DFT (PBEsol) predicts that K2Pt3Bi3 (space group P63/mcm) (remark: the magnetic order is undecided) has a largest atomic moment of 0.21 μB, a magnetisation of 0.00 T, a size of the spin polarisation at Fermi level of 0.00 % and a lead of parallel spins over the best other order of -2 meV per magnetic atom.

r2SCAN meta-GGA gives Cu<sub>3</sub>Na<sub>2</sub>RbP<sub>2</sub> (space group R-3m) a density of 3.93 g/cm³, an energy above competing phases of -21 meV/atom and a cohesive energy of 3.09 eV/atom.

r2SCAN meta-GGA predicts that the (0001) surface of Zr4W3Mo3Re2 (space group P-6m2) has a surface energy of 2.99 J/m2.

DFT (PBEsol) gives the (131) surface of Hf<sub>3</sub>YN<sub>5</sub> (space group Cmcm) a surface energy of 1.78 J/m2.

r2SCAN+rVV10 gives In<sub>3</sub>CuSe<sub>5</sub> (space group P2<sub>1</sub>) a magnetic moment of 0.00 μB/atom.

the study of adsorption in HSE06+D4 (starting from r2SCAN's structures) gives the (0001) surface of Ru<sub>3</sub>Ta (space group P-6m2) an adsorption energy of H by HSE06+D4 of -1.08 eV, an adsorption energy of CO by HSE06+D4 of -2.38 eV and an adsorption energy of H less that of CO by HSE06+D4 of 1.30 eV.

r2SCAN meta-GGA gives the (210) surface of Ba2HfSnO6 (space group Fm-3m) a surface energy of 1.50 J/m2.

r2SCAN meta-GGA gives the (101) surface of CaBe2Ge2-type Ni<sub>2</sub>LaAs<sub>2</sub> (non-spin-polarized) a work function of 2.93 eV.

an optimally tuned hybrid with spin-orbit coupling predicts that K2CuVSe4 (space group Fddd) has a theoretical band gap of 2.34 eV.

r2SCAN meta-GGA predicts that Bi<sub>4</sub>Pd<sub>15</sub>La (space group P4/mmm) has a shear modulus of 36 GPa and a Young's modulus of 99 GPa.

r2SCAN meta-GGA gives the (001) surface of GaHg<sub>2</sub>AgS<sub>4</sub> (space group I-42m) a surface energy of 0.18 J/m2.

r2SCAN+rVV10 gives Ag4Mg14InSbTe20 (space group I-4) a density of 4.44 g/cm³, an energy above competing phases of 55 meV/atom and a cohesive energy of 3.06 eV/atom.

the study of adsorption in HSE06 (starting from r2SCAN+rVV10's structures) gives the (100) surface of rock-salt barium polonide an adsorption energy of O by HSE06 of 1.57 eV, an adsorption energy of S by HSE06 of 0.34 eV and an adsorption energy of O less that of S by HSE06 of 1.22 eV.

r2SCAN meta-GGA gives Sm2HfN3 (space group P21/m) a volume of 14.3 Å³/atom.

r2SCAN meta-GGA gives IrNi<sub>3</sub> (space group Pm-3m) a shear modulus of 101 GPa and a Young's modulus of 265 GPa.

HSE06 hybrid DFT predicts that GaSc<sub>2</sub>Cu<sub>3</sub>O<sub>6</sub> (space group P6<sub>3</sub>22) has a theoretical least direct gap of 3.56 eV and a theoretical band gap with spin-orbit coupling of 3.49 eV.

In the lab, TiC (Fm-3m) shows a mean surface energy of 1.19 J/m² (polycrystal). r2SCAN meta-GGA gives the (10-11) surface of TiC (titanium carbide) (space group P6<sub>3</sub>/mmc) a surface energy of 2.56 J/m2.

r2SCANh predicts that Sr7Ag7CuHg(AsO4)8 (space group Cm) has a theoretical band gap of 1.44 eV.

r2SCAN meta-GGA predicts that the (20-23) surface of Ti<sub>3</sub>O (space group P6<sub>2</sub>22) has a surface energy of 2.17 J/m2.

HSE06+D3 predicts that Sc<sub>2</sub>TeSe<sub>2</sub> (space group R-3m) has a formation energy of -1.73 eV/atom.

r2SCAN meta-GGA gives Ti<sub>2</sub>BN (space group Cmcm) a formation energy of -1.45 eV/atom.

r2SCAN meta-GGA predicts that Ga<sub>4</sub>La<sub>3</sub>Ba (space group Pmmn) has a volume of 30.0 Å³/atom.

r2SCAN meta-GGA predicts that the (010) surface of NaB13C2 (space group Imma) (remark: may be polar) has a surface energy of 2.45 J/m2.

r2SCAN meta-GGA predicts that ScBaKPoO<sub>6</sub> (space group R-3m) has a theoretical band gap of 2.05 eV.

In the lab, Mo5SiB2 (I4/mcm) shows a volume of 12.46 Å³/atom (diffraction). r2SCAN meta-GGA gives Mo5SiB2 (space group I4/mcm) a volume of 12.6 Å³/atom.

r2SCAN meta-GGA predicts that the (001) surface of MoPt2-type VPt2 (space group Immm) has a work function of 5.10 eV.

r2SCAN meta-GGA predicts that Nb<sub>2</sub>CaC<sub>3</sub> (space group C2/m) has a formation energy of -0.28 eV/atom.

r2SCAN+rVV10 predicts that Al<sub>2</sub>BaAs<sub>2</sub> (space group P6<sub>3</sub>/mmc) has a bulk modulus of 59 GPa.

r2SCAN meta-GGA predicts that Nb<sub>2</sub>Ta<sub>7</sub>NaC<sub>9</sub> (space group P1) has a theoretical band gap of 0.00 eV.

r2SCAN meta-GGA predicts that Sn<sub>2</sub>Sr<sub>5</sub>P<sub>6</sub> (space group Pbam) has a shear modulus of 29 GPa and a Young's modulus of 72 GPa.

r2SCAN meta-GGA predicts that a (113) slab of CoGa$_6$Na (space group P4/mmm, #123) (no spin) has a surface energy of 0.88 J/m2.

r2SCAN meta-GGA predicts that Nb<sub>4</sub>Ta<sub>4</sub>Ge<sub>3</sub>C<sub>6</sub> (space group P-6m2) has a magnetic moment of 0.00 μB/atom.